Computed values

r2SCAN gives the Ba-Au-Zn compound Ba₂Au₂Zn [C2/m, #12] (+1.6% equibiaxial strain in (001), other strain components zero) an average nearest-neighbor distance ⟨d_NN⟩ of 2.970 Å, a minimum first-shell distance around Ba of 3.359 Å and a maximum first-shell bond length around barium of 3.634 Å.
r2SCAN gives Te₂SeSO₈ [Cm, #8] a minimum first-shell distance around O of 1.515 Å and a maximum first-shell bond length around oxygen of 2.057 Å.
r2SCAN predicts that SO₂ [P4₂/mnm, #136] has a density of states within about 0.2 eV of the Fermi energy of 0.099 states/eV per atom.
HISS gives AlB2-type MnB2 [P6/mmm] (+1.12% shear strain between [1-100] and [0001]) a density of states within about 0.4 eV of the Fermi energy of 0.067 states/eV per atom.
PBEsol gives the Co-Ir compound Co₅Ir [P4/mmm, #123] (-0.5% biaxial strain parallel to (001)) a density of states within about 0.2 eV of the Fermi energy of 1.294 states/eV per atom, a near-E_F spin polarization of -40.74 %, a maximum atom-resolved spin moment of 1.657 μ_B, a strain energy of 0.602 meV per atom and a mean in-plane stress (negative in compression) of -1.649 GPa.
r2SCAN predicts that the Y-Au-Zn compound Y₄Au₃Zn [P4/mmm, #123] has a density of states within about 0.2 eV of the Fermi energy of 0.540 states/eV per atom.
optPBE-vdW predicts that Sn2PtS6 [C2/m] (-1% biaxial strain in the (001) plane) has a strain energy of 1.194 meV per atom and a mean in-plane stress (negative in compression) of -0.776 GPa.
BEEF-vdW gives the francium rubidium silver antimonide FrRb₂Ag₃Sb₂ [R-3m, #166] a B_0 of 15 GPa.
As measured, CuTlS2 (chalcopyrite, I-42d) has a density of 6.32 g/cm³. r2SCAN predicts that the copper thallium sulfide CuTlS₂ [P-4m2, #115] has a mass per unit volume of 6.183 g/cm3, an average nearest-neighbor distance ⟨d_NN⟩ of 2.376 Å, a unit-cell edge length a of 3.992 Å, a length of lattice vector c of 5.596 Å and a ⟨d_NN⟩ (Tl site, 4-fold coordination) of 2.585 Å.
BEEF-vdW predicts that RaPtCl6 [R-3m] (remark: doubtful) has a conduction-band effective mass of 0.71 m₀.
PBEsol predicts that ZnAlSbSe [R3m] has a wavenumber of the lowest-lying optical phonon at the Brillouin zone centre (negative if imaginary) of 46.05 cm-1.
r2SCAN predicts that Sc₆GeC [P2/m, #10] has a theoretical energy band gap of 0.0 eV.
HSE06+D3 predicts that the lithium titanium iodide Li₂TiI₆ [P-31m, #162] has a theoretical energy band gap of 1.8 eV.
PBEsol+SOC predicts that paramontroseite VO₂ (-1.6% biaxial strain parallel to (010)) has a net magnetic moment μ of 0.3 μB per atom.
r2SCAN+D3(BJ)+SOC predicts that Cu₂HgSiSeS₂Te [Cm, #8] (uniaxial strain ∥ [001]: +3%, transverse dimensions constant) (remark: doubtful) has a directional harmonic mean hole mass ⟨1/m_h*⟩⁻¹ of 0.839 m₀.
As measured, CdTe (F-43m) has a Poisson's ratio of 0.4 and a longitudinal speed of sound of 3.08 km/s. As measured, CdTe (zincblende, F-43m) has a transverse speed of sound of 1.7 km/s (300 K). r2SCAN gives wurtzite CdTe an elastic constant C13 of 26.59 GPa, an elastic constant C33 of 69.59 GPa, an elastic constant C44 of 11.38 GPa, a ν (Hill average) of 0.346, a speed of sound (longitudinal, polycrystalline) of 3.215 km/s and a S-wave velocity of the polycrystalline material of 1.558 km/s.
HISS predicts that ordered Cd₀.₆Hg₀.₄S₀.₂Te₀.₈ [R3m, #160] has a theoretical smallest direct gap of 0.946 eV and a directional harmonic mean hole mass ⟨1/m_h*⟩⁻¹ of 0.176 m₀.
HSE06 gives the aluminum tantalum carbide Al₂TaC₂ [Immm, #71] (P = 4.5 GPa) a density of states within about 0.2 eV of the Fermi energy of 0.240 states/eV per atom.
HSE06+D3(BJ) predicts that C₇H₁₀O₅ [P1, #1] (P = 1 GPa) has a theoretical energy band gap of 6.6 eV.
PET-OMat-S (machine-learned potential) gives Ag₂HgGeSeTe₃ [Aem2, #39] (Cm atomic arrangement with 42% mixed pairs) a B_0 of 39 GPa.
HISS predicts that CI₂Se₄ [Pna2₁, #33] (P = 2 GPa) has a conduction-band effective mass of 0.39 m₀.
In experiments on unstrained C7H5Br2NO2 (P-1), the volume is 12.35 Å³/atom (293 K, diffraction). r2SCAN+D3(BJ) gives C₇H₅Br₂NO₂ [P-1, #2] (ε_[001] = -2%, uniaxial) a mean atomic volume of 12 A^3/atom.
PET-OMat-S (machine-learned potential) gives the Mn-Pd compound Mn₇Pd₉ [I4/mmm, #139] (P = 9 GPa) (remark: not the ground state) a mean atomic volume of 14 A^3/atom.
MACE-MPA-0 (machine-learned potential) predicts that the tantalum titanium oxide TaTi₂O₆ [P-31c, #163] has a polycrystalline shear modulus in the Voigt-Reuss-Hill approximation of 90.71 GPa, a Hill-averaged Young's modulus of 233.9 GPa, a maximum zone-centre phonon frequency ω_max of the modelled cell of 647.9 cm-1, an energy relative to the P-31m ordering with 67% unlike pairs of 49.98 meV per atom, a ν (Hill average) of 0.289 and a speed of sound (longitudinal, polycrystalline) of 6.998 km/s.
GAM gives Ba2FeCu3Ga10 [Cm] a density of states within about 0.4 eV of the Fermi energy of 0.411 states/eV per atom.
PBEsol predicts that CsTaI6 [C2/m] has a mean atomic volume of 45 A^3/atom.
MACE-MPA-0 (machine-learned potential) predicts that the vanadium cobalt nickel silicide V₂CoNiSi₂ [P-4m2, #115] (-1% biaxial strain parallel to (001)) has a strain energy of 2.160 meV per atom and a mean in-plane stress (negative in compression) of -2.529 GPa.
GFN1-xTB (tight binding) predicts that the indium aluminum phosphide InAl₂P₃ [C2/m, #12] (P = 0.5 GPa) has a mean atomic volume of 24 A^3/atom.
r2SCAN gives the barium nickel silicide BaNi₂Si [R3m, #160] an E_f of -0.4 eV/atom.
LC-ωPBE gives the potassium sodium yttrium chloride K₂NaYCl₆ [R-3, #148] a theoretical energy band gap of 12.1 eV.
HSE06 predicts that Ca4Bi2O [I4/mmm] has a theoretical smallest direct gap of 1.789 eV.
PBEsol predicts that BeZn3Se2Te2 [Pmm2] has a theoretical energy band gap of 1.3 eV.